Calculated properties

SrAg2Si2 (#139) by PBE → lattice constant a 4.418 Å, lattice constant c 10.52 Å, density 5.816 g/cm³, mean distance to the nearest neighbour 2.663 Å, shortest distance from Ag to its first shell of neighbours 2.647 Å, longest distance from Ag to its first shell of neighbours 2.647 Å [measured: a = 4.383, c = 10.464 Å (X-ray powder diffraction), density 5.94 g/cm³ (ThCr2Si2 type, X-ray density, X-ray diffraction)]